CaTiO3 [R-3] by PET-OMAD-S (machine-learned potential) => volume 11.9 Å³/atom; vs experimental value: CaTiO3 (Pnma): volume 11.18 Å³/atom (diffraction)
Ti$_2$Si$_3$C$_5$ [#156], uniaxially strained by +0.8% along [1-100] by MACE-MPA-0 (machine-learned potential) => volume 11.7 Å³/atom
Co$_2$NiSi$_6$ [#139] by GFN1-xTB (tight binding) => volume 14.0 Å³/atom
AuCu3-type ScPd$_3$ by r²SCAN => volume 15.8 Å³/atom; vs experimental value: volume 15.50 Å³/atom (diffraction)
Al$_2$O$_2$Se [#139] by DFT-LDA => volume 12.0 Å³/atom
Hg$_3$S$_2$Te [#5], ordered C2 structure with 13% unlike-atom pairs by MACE-MPA-0+D3(BJ) (machine-learned potential) => volume 26.2 Å³/atom
TiW$_2$ [#65], biaxially strained by +0.75% in the (001) plane by revPBE => volume 16.4 Å³/atom
La2NiO4 [Fmmm], +1.2% biaxial strain in the (110) plane by PET-OMat-S (machine-learned potential) => volume 13.9 Å³/atom; vs experimental value: unstrained La2NiO4 (Cmce): volume 13.39 Å³/atom (diffraction)